First-principles data

potassium niobium sulfide (KNbS2) (P-6m2) by vdW-DF-C09 → cell volume per atom 19.6 Å^3/atom [measured: KNbS2 (P63/mmc): volume 19.65 Å³/atom (diffraction)]
potassium barium tantalum oxide (K2BaTa2O7) (I4/mmm) by DFT-PBEsol → cell volume per atom 14.6 Å^3/atom
nevskite (bismuth monoselenide), uniaxial strain ε = +1.5% along [1-100] by SevenNet-l3i5+D3(BJ) (machine-learned potential) → cell volume per atom 29.3 Å^3/atom [measured: unstrained BiSe (Fm-3m): volume 26.87 Å³/atom (diffraction)]
I6Pb5Se2 (C2/m) by r²SCAN+rVV10 → cell volume per atom 37.1 Å^3/atom
ordered In0.875Ga0.125P0.25As0.75 (Pmm2), (001) plane strained biaxially by +1% by PET-OMat-S (machine-learned potential) → cell volume per atom 28.4 Å^3/atom
Ni-Pd-In compound NiPdIn2 (Pmmm), chemically ordered, Pmmm by SevenNet-0 (machine-learned potential) → cell volume per atom 16.8 Å^3/atom
Ag6SbNbS8 (P-4m2) by DFT-r2SCAN → cell volume per atom 30.1 Å^3/atom
C8H10N2 (P21/c), external pressure of 2 GPa by PET-MAD-S 1.6+D3(BJ) (machine-learned potential) → cell volume per atom 7.8 Å^3/atom [measured: C8H10N2 (P21/c) at ambient pressure: volume 9.35 Å³/atom (295 K, diffraction)]